DFT results

indium gallium antimonide In6GaSb7 (R3, No. 146) | HISS | calculated minimum vertical band gap: 0.759 eV
GeS2 (I-42d, No. 122) | WC | calculated minimum vertical band gap: 2.719 eV
lanthanum scandium aluminum nitride LaSc6AlN8 (C2/m, No. 12) | HSE | calculated minimum vertical band gap: 0.441 eV
NaNbWO6 (P-421m), -0.5% biaxial strain in the (001) plane | HSE | calculated minimum vertical band gap: 3.921 eV | strain energy: 0.660 meV/atom | average in-plane stress (tensile positive): -1.457 GPa
potassium lithium zinc oxide KLiZn3O4 (Cm, No. 8), biaxially strained by +0.5% in the (001) plane | LDA | calculated minimum vertical band gap: 1.734 eV
BaCu2O2 (I41/amd), on the lattice of SrCu2O2 | GW (G0W0 from r2SCAN) | calculated minimum vertical band gap: 1.886 eV
ordered GaSe0.75S0.25 (P63mc, No. 186), +2.4% uniaxial strain parallel to [1-100] | HSE06+D3(BJ) | calculated minimum vertical band gap: 1.744 eV
ordered AgZnAl0.5Ga0.5Te3 (P1, No. 1) | r²SCAN | calculated minimum vertical band gap: 0.708 eV
C2H6O6 (P21/c, No. 14), external pressure of 1.5 GPa | optPBE-vdW | calculated minimum vertical band gap: 3.733 eV
FeSbP (Pmn21), on the lattice of RuSbP | mTASK | calculated minimum vertical band gap: 0.681 eV
Sr2NaO2I (R-3m, No. 166) | MGGAC | calculated minimum vertical band gap: 2.123 eV
magnesium gold fluoride MgAu2F12 (P-4m2, No. 115), external pressure of 2 GPa | B3LYP | calculated minimum vertical band gap: 3.491 eV
chalcopyrite MgSiAs2, biaxially strained by -1.5% in the (100) plane | r²SCAN | calculated minimum vertical band gap: 1.427 eV; vs experiment: unstrained MgSiAs2 (I-42d): optical gap = 1.83 eV (at an unstated temperature)
PbZn5Se2Te4 (P3m1, No. 156) | r²SCAN | calculated minimum vertical band gap: 0.906 eV
SnSSe (P63mc), +3% biaxial strain in the (0001) plane | HSE | calculated minimum vertical band gap: 1.416 eV
MgZnSiO4 (Cm, No. 8) | HSE | calculated minimum vertical band gap: 4.462 eV | median photon energy of the optical transitions: 13.24 eV
Mg2Hg3S5 (I-4m2) | HSE | calculated minimum vertical band gap: 1.665 eV
AlTiTaO6 (P42nm) | HSE | calculated minimum vertical band gap: 3.621 eV
Sn2TiGe3Se12 (P1, No. 1) | TPSSh | calculated minimum vertical band gap: 1.679 eV
magnesium mercury beryllium sulfide MgHg2Be2S5 (I-4m2, No. 119) | B3LYP | calculated minimum vertical band gap: 2.706 eV
C40 CrSi2 (P6222), +1% uniaxial strain along [0001], other dimensions held | GW (G0W0 from PBE) | calculated minimum vertical band gap: 0.723 eV; vs experiment: unstrained CrSi2 (P6222): smallest direct gap = 0.67 eV (optical absorption)
copper tin telluride Cu2SnTe3 (Imm2, No. 44), +1.5% biaxial (010) strain at constant perpendicular cell length | HISS (remark: doubtful) | calculated minimum vertical band gap: 0.554 eV
ordered RbNaLiSb0.5P0.5 (Pm, No. 6) | HSE | calculated minimum vertical band gap: 1.438 eV | median photon energy of the optical transitions: 3.483 eV
PbSbSe2I (C2/m, No. 12) | HSE12 | calculated minimum vertical band gap: 1.733 eV